With HSE06, we obtain for LiVTe2 (P63/mmc) a volume per atom of 21.1 Å³ per atom.
Calculations on orthorhombic ordered Mg$_{0.25}$Hg$_{0.75}$Se$_{0.5}$Te$_{0.5}$ (Cmm2, #35) with r²SCAN yield a volume per atom of 31.7 Å³ per atom.
Calculations on rhombohedral Y$_2$Ge (R$\bar{3}$m, #166) with rev-vdW-DF2 yield a volume per atom of 29.8 Å³ per atom.
As measured, TlPF6 (Pa-3) has a volume of 15.64 Å³/atom (diffraction). With MS-B86bl, we obtain for rhombohedral TlPF$_6$ (R$\bar{3}$, #148) a volume per atom of 17.3 Å³ per atom.
With HSE06, we obtain for CsK2Co3Se6 (C2/m) a volume per atom of 22.1 Å³ per atom.
Experiment gives TiRb2Cl6 (Fm-3m) a volume of 27.13 Å³/atom (diffraction). Calculations on trigonal TiRb$_2$Cl$_6$ (P$\bar{3}$m1, #164) with r2SCAN+SOC yield a volume per atom of 27.5 Å³ per atom.
With PET-OMat-S (machine-learned potential), we obtain for rhombohedral LiSbSe$_2$ (R$\bar{3}$m, #166) a volume per atom of 23.5 Å³ per atom.
Experiment gives HfSi (Pnma) at ambient pressure a volume of 16.97 Å³/atom (diffraction). With r2SCAN-L, we obtain for FeB-type HfSi (Pnma, #62) (at 2.5 gigapascals) a volume per atom of 16.6 Å³ per atom.
With PET-OMAD-S (machine-learned potential), we obtain for orthorhombic Ni$_4$TaHfSi$_4$ (Cmmm, #65) (at 20 gigapascals) a volume per atom of 11.8 Å³ per atom.
Calculations on FeNO2F6 (Cmmm) (at 6 GPa) with HSE06+D3(BJ) yield a volume per atom of 10.5 Å³ per atom.
Calculations on tetragonal Sn$_2$CuPdHf (I$\bar{4}$m2, #119) with PET-OMat-S (machine-learned potential) yield a volume per atom of 19.7 Å³ per atom.
Calculations on rhombohedral BiK$_2$CsF$_6$ (R3, #146) (at 6 gigapascals) with r²SCAN yield a volume per atom of 17.8 Å³ per atom.
Calculations on trigonal Ti$_4$Ta$_2$C$_3$N$_3$ (P3m1, #156) with r2SCAN+SOC yield a volume per atom of 10.2 Å³ per atom.
With ωB97X, we obtain for tetragonal Sr$_2$KSbO (P4/mmm, #123) a volume per atom of 27.3 Å³ per atom.
Calculations on monoclinic ordered Sn$_{0.25}$Si$_{0.125}$Ge$_{0.625}$ (Cm, #8) with PET-OMat-S (machine-learned potential) yield a volume per atom of 26.4 Å³ per atom.
With PBEsol, we obtain for tetragonal AgIrBa$_2$N (P4/mmm, #123) a volume per atom of 24.4 Å³ per atom.
Calculations on V3Cu (Pm-3n) with PBEsol yield a volume per atom of 12.5 Å³ per atom.
With PET-MAD-S 1.6 (machine-learned potential), we obtain for orthorhombic AgPtMg$_2$ (Cmmm, #65) a volume per atom of 16.5 Å³ per atom.
With PET-OMat-S (machine-learned potential), we obtain for ScNb2Zn6 (P6/mmm) a volume per atom of 16.2 Å³ per atom.
With r²SCAN, we obtain for rhombohedral GaCo$_3$Sc$_2$ (R$\bar{3}$m, #166) a volume per atom of 13.9 Å³ per atom.
With HSE03, we obtain for rhombohedral CdSiF$_6$ (R$\bar{3}$, #148) a volume per atom of 13.4 Å³ per atom.
Calculations on K2Pb2Se3 (C2/m) with PET-OMat-S (machine-learned potential) yield a volume per atom of 38.2 Å³ per atom.
With HSE06+D3(BJ), we obtain for trigonal ordered In$_{0.125}$Ga$_{0.875}$Se$_{0.75}$S$_{0.25}$ (P3m1, #156) (uniaxial [11$\bar{2}$0] strain of -2%) a volume per atom of 23.1 Å³ per atom.
With HSE06, we obtain for Ca2Pt2Sn (Immm) a volume per atom of 22.8 Å³ per atom.
With PBEsol, we obtain for rhombohedral ZrNiO$_3$ (R$\bar{3}$, #148) (under biaxial strain of +0.5% in the (10$\bar{1}$0) plane) a volume per atom of 11.2 Å³ per atom.
With PET-MAD-S 1.6 (machine-learned potential), we obtain for trigonal BeSrSbH (P3m1, #156) (uniaxial [0001] strain of -3%) a volume per atom of 18.8 Å³ per atom.
Calculations on hexagonal Co$_2$Ru$_3$Mo (P$\bar{6}$m2, #187) with r²SCAN yield a volume per atom of 13.1 Å³ per atom.
Calculations on C15 Laves phase Pd$_2$Ba with r2SCAN+rVV10 yield a volume per atom of 21.0 Å³ per atom.
With AM05, we obtain for trigonal RhLiRbCsBr$_6$ (P3m1, #156) a volume per atom of 31.7 Å³ per atom.
When SiCl2 (C2/c) is measured, the volume is 30.35 Å³/atom (293 K, diffraction). Calculations on SiCl2 (Pnma) with LDA yield a volume per atom of 24.9 Å³ per atom.
With r2SCAN+SOC, we obtain for orthorhombic VCuAuAgTe$_4$ (P222, #16) a volume per atom of 29.4 Å³ per atom.
With SCAN+rVV10, we obtain for tetragonal AlAu$_2$Zn (P4/mmm, #123) a volume per atom of 15.2 Å³ per atom.